| Crystal | Symmetry | System | measured | Functional | Remark | Result |
|---|---|---|---|---|---|---|
| BaO₈Pd₆ | #225 | - | - | r2SCAN | - | density 6.45 g/cm³; energy above competing phases 115 meV/atom; cohesive energy 4.12 eV/atom; states at Fermi level 0.39 per eV per atom |
| La₁₂O₂₄Sn₂SrTc | #146 | - | - | r2SCAN | - | density 5.91 g/cm³; energy above competing phases 65 meV/atom; cohesive energy 6.49 eV/atom |
| BaPbAl4O8 | Pmn21 | - | - | r2SCAN | - | bulk modulus 80 GPa |
| Se₂Sn | #29 | - | Se2Sn (P-3m1): volume = 25.64 Å³/atom (diffraction) | r2SCAN+rVV10 | - | volume 30.5 Å³ per atom |
| Cs₄Ge₉ | #107 | - | - | HSE06 | - | volume 37.6 Å³ per atom |
| AuC₂SbTa₃ | #11 | - | - | PBEsol | - | net magnetic moment 0.00 μB per atom |
| As₂O₅ | #62 | - | - | r2SCAN | - | electronic permittivity by r2SCAN 3.70 |
| CuGe₂Ru | #31 | - | - | r2SCAN | - | net magnetic moment 0.00 μB per atom |
| CoMn₃MoN₅ | #186 | compare: mixture | - | PBEsol | - | band gap in PBEsol 0.00 eV |
| ScSi₂Y₂ | #62 | - | - | r2SCAN | the magnetic order is undecided | net magnetic moment 0.20 μB per atom |
| AlO₃Sc | #12 | Hᵢ center | - | r2SCAN, against HSE06's band edges | - | defect's donor level, below the conduction-band bottom 1.70 eV; defect's acceptor level, above the valence-band top 4.42 eV; defect's deepest level, from the nearer band edge 1.70 eV; formation energy of interstitial H⁺ at the valence-band top, from H2 gas -2.17 eV |
| Na2Ca9Sn3O4 | Cmmm | - | - | r2SCAN+rVV10 | - | formation energy -1.79 eV per atom |